DFT results

| crystal | symmetry | case | functional | remark | result | experiment |
|---|---|---|---|---|---|---|
| Sr2IrRhZn4 | Amm2 | under +2.25% shear between [001] and [100] | DFT (LDA) | - | computed band gap 0.00 eV | - |
| MnFeCoNi | I-4m2 | - | RPA@PBEsol | doubtful: it includes the strain energy of another functional's geometry | energy of formation 0.10 eV per atom | - |
| WV2C | Cmcm | under uniaxial strain of +3% in the [100] direction | DFT (PBEsol) | - | computed band gap 0.00 eV | - |
| Sr2Ca2Bi2Se | I4/mmm | - | OFR2 | - | computed band gap 0.68 eV | - |
| Ba2SnGeO6 | P4/mmm | - | DFT (PBEsol) | - | computed band gap 0.18 eV | - |
| BaNiF6 (barium hexafluoronickelate(IV)) | R-3m | (0001) biaxial strain, ε = +4.5% | DFT (PBEsol) | - | volume 14.4 Å³ per atom | - |
| ScU3Cu8Si8 | I4mm | +3% biaxial strain in the (001) plane | DFT (PBEsol) | - | computed band gap 0.00 eV | - |
| BaSr2O3 | Immm | ordered variant in Immm | DFT (r2SCAN) | - | computed band gap 2.94 eV | - |
| SrV2O6 (strontium metavanadate) | P-31m | - | hybrid DFT (HSE06) | - | lattice constant a 4.958 Å; lattice constant c 5.361 Å; density 4.154 g/cm³; mean distance to the nearest neighbour 1.931 Å | - |
| CuGaSi2O6 | R3 | (0001) biaxial strain, ε = -2% | DFT (LDA) | - | volume 8.5 Å³ per atom | - |
| WP (tungsten monophosphide) | P63/mmc | - | DFT (r2SCAN) | - | density of states within about 0.2 eV of the Fermi level 0.775 states/eV per atom | - |
| CoPdTi2 | Pm | - | DFT (PBEsol) | - | density 7.678 g/cm³; mean distance to the nearest neighbour 2.475 Å; lattice constant a 2.842 Å; lattice constant b 4.199 Å; lattice constant c 4.804 Å; β of the conventional cell 99.91 ° | - |
| kesterite Ag2ZnSiS4 | - | - | mTASK | - | hole mass (harmonic mean over directions) 1.019 m_e | - |
| In3GaAs2Sb2 | Pmm2 | - | PET-OMat-S (machine-learned potential) | - | energy of formation -0.16 eV per atom | - |
| NaGeBiTe3 | P3m1 | - | optB88-vdW | - | computed smallest direct gap 1.120 eV | - |
| VO2 (vanadium(IV) oxide) | Pnnm | in the MnO2 lattice | DFT (r2SCAN) | doubtful | net moment 0.33 μB per atom | - |
| CdZn4SeTe4 | Imm2 | - | DFT (LDA) | - | energy of formation -0.43 eV per atom | - |
| CrRh3 | Pm-3m | -2% biaxial strain in the (001) plane | DFT (LDA) | - | density of states within about 0.2 eV of the Fermi level 0.878 states/eV per atom; mean Fermi velocity 4.966 10⁵ m/s; spin polarisation near the Fermi level 38.48 %; largest spin moment on one atom 1.288 μB; magnetocrystalline anisotropy (positive for an easy axis) 0.000 meV/atom; magnetocrystalline anisotropy per volume (positive for an easy axis) 0.002 MJ/m³ | - |
| KNbN2 | Fd-3m | - | mBEEF | - | volume 21.2 Å³ per atom | - |
| CaCu5-type YCo5 | - | under uniaxial strain of +1.5% in the [11-20] direction, other dimensions fixed | DFT (PBEsol) | - | density of states within about 0.2 eV of the Fermi level 1.536 states/eV per atom; spin polarisation near the Fermi level -78.70 %; largest spin moment on one atom 1.588 μB; energy relative to the unstrained cell 2.057 meV/atom; uniaxial stress, positive in tension 3.310 GPa | unstrained YCo5 (P6/mmm): ordered moment = 1.77 μB (for Co, the larger of two sites' moments, by polarised neutron diffraction) |
| V2AlC (vanadium aluminium carbide) | R-3m | - | DFT (r2SCAN) | - | density of states within about 0.2 eV of the Fermi level 0.872 states/eV per atom; mean Fermi velocity 2.464 10⁵ m/s; energy relative to the P63/mmc structure 99.33 meV/atom | - |
| TiAu3 | Pmmn | - | PET-OMat-S (machine-learned potential) | - | shear modulus (Hill average) 51.85 GPa; Young's modulus (Hill average) 139.0 GPa; Poisson's ratio (Hill average) 0.341; longitudinal speed of sound in a polycrystal 3.732 km/s; transverse speed of sound in a polycrystal 1.835 km/s; elastic Debye temperature 237.5 K | - |
| LaZnGa2Al4 | P4/mmm | - | MACE-MPA-0 (machine-learned potential) | - | shear modulus (Hill average) 37.83 GPa; Young's modulus (Hill average) 95.99 GPa; elastic constant C11 108.5 GPa; elastic constant C12 37.27 GPa; elastic constant C13 54.62 GPa; elastic constant C33 117.0 GPa | - |
| Cd6S5Se | P31m | - | DFT (r2SCAN) | - | volume 26.0 Å³ per atom | - |